First-principles data

## Mg3AgSb3 [P21]
r2SCAN+rVV10 results
ΔEf: -0.24 eV atom⁻¹

## Hf6Ge [P2_1/c, no. 14]
r2SCAN results
magnetization M: 0.00 μ_B/atom

## Sc4MgSi2 [P4/mmm, no. 123]
r2SCAN results
mean atomic volume: 20.3 Å3/atom

## Cu2GeSb2S6 [Cc], no spin
optB86b-vdW results
mean atomic volume: 23.6 Å3/atom

## Mo9Ge [P4_2/mmc, no. 131]
r2SCAN results
ΔEf: 0.04 eV atom⁻¹

## AgHf2Se4 [Fd-3m, no. 227]
r2SCAN+rVV10 results
theoretical density: 7.61 g/cm^3
E_compound − E_competing phases: 142 meV atom⁻¹
cohesive energy: 5.09 eV atom⁻¹
D(EF): 0.50 per eV per atom

## InGaS3 [P61], (0001) surface
r2SCAN+rVV10 results
remark: may be polar
specific surface energy: 0.66 J m-2

## Cr2O3 [R-3c]
PBEsol results
K0: 221 GPa
expt.: bulk modulus 231 GPa (powder, X-ray diffraction under hydrostatic compression)

## SrInAlO4 [P1, no. 1]
r2SCAN results
calculated energy gap: 3.16 eV

## Co2FeGa [Fm-3m, no. 225]
r2SCAN results
spin-spiral stabilization energy relative to the most stable collinear configuration: 0.0 meV per magnetic atom
portion of the energy cost of twisting the magnetic order offset by frustrated couplings: 5 %
deviation from collinearity of the nearest mutually rotated spins in the spin spiral: 0.00 °
magnitude of the spin-spiral wave vector q: 0 ° per nm

## CrMo2O6 [P4_2/mnm, no. 136]
r2SCAN+U results
magnetization M: 0.67 μ_B/atom

## BaMn3Se4 [I-42m, no. 121]
r2SCAN results
largest local moment: 4.29 Bohr magnetons
saturation magnetization: 0.00 T
magnetic energy difference ΔE = E_other − EFM (lowest-energy other order): -73.6 meV per magnetic atom

## Mn2Co3 [R-3m]
r2SCAN results
spin-spiral stabilization energy relative to the most stable collinear configuration: 0.0 meV per magnetic atom
magnitude of the spin-spiral wave vector q: 0 ° per nm
deviation from collinearity of the nearest mutually rotated spins in the spin spiral: 0.00 °
portion of the energy cost of twisting the magnetic order offset by frustrated couplings: 10 %

## NiPdCu2 [P4/mmm]
PBEsol results
K0: 192 GPa

## BaLaMnF7 [P-1, no. 2]
r2SCAN+U results
theoretical density: 4.88 g/cm^3
E_compound − E_competing phases: 54 meV atom⁻¹

## SbAs [Pbam, no. 55]
r2SCAN+rVV10 results
K0: 28 GPa

## CaRuSb2Te6 [Pm, no. 6]
r2SCAN results
mean atomic volume: 31.0 Å3/atom

## Mo3N4 [C2/m, no. 12]
r2SCAN results
ΔEf: -0.55 eV atom⁻¹

## CuCrF7 [C2/m, no. 12]
r2SCAN+U+rVV10 results
calculated Eg^dir: 0.68 eV

## CaBe5P4(10-11) surface [P6_3mc, no. 186]
r2SCAN results
remark: may be polar
specific surface energy: 0.74 J m-2

## BaMnO2 [Pna2_1, no. 33]
HSE06 results
calculated Eg^dir: 2.85 eV

## Y6CrGe [P2_1/m, no. 11]
r2SCAN results
ΔEf: -0.21 eV atom⁻¹

## Mg3WN4 [Pmn21]
HSE06 results
calculated Eg^dir: 4.98 eV

## Zr3VB8 [P6/mmm, no. 191]
r2SCAN results
magnetization M: 0.00 μ_B/atom